Q: What does MS2 give for PdMn [Pm-3m]?
A: The formation energy per atom is -0.46 eV atom⁻¹.

Q: What does HSEsol give for perovskite KCuF3 [I4/mcm] (remark: in its own antiferromagnetic order)?
A: The net magnetization is 0.00 μB per atom.

Task: estimate the HSE06 result for B1 SrSe (geometry: r2SCAN-rVV10).
Answer: calculated Eg 3.07 eV
Measurements on SrSe (Fm-3m) find an optical gap of 3.73 eV (NaCl type, 300 K, absorption edge).

Task: estimate the revPBE result for CuSr2O2Br2 [I4/mmm] (remark: it relaxed far from the starting structure).
Answer: V/N 27.3 Å3/atom
Experiment gives it a volume of 19.50 Å³/atom (diffraction).

Task: estimate the AM05 result for zinc-blende ZnS.
Answer: calculated Eg 2.17 eV
Experiment gives ZnS (F-43m) a band gap of 3.6 eV (β, 0 K).

Q: What does AM05 give for rock-salt EuS?
A: The spin moment at the Eu site is 6.66 μ_B.

Task: estimate the r2SCAN result for A15 Cr3Si.
Answer: bulk modulus 148 GPa

Q: What does PBE+D3 give for wurtzite BeO (remark: the highest polar mode's)?
A: The TO(Γ) frequency is 732 1/cm.
Experiment gives it a zone-centre TO phonon of 682 cm⁻¹ (wurtzite (bromellite), A1).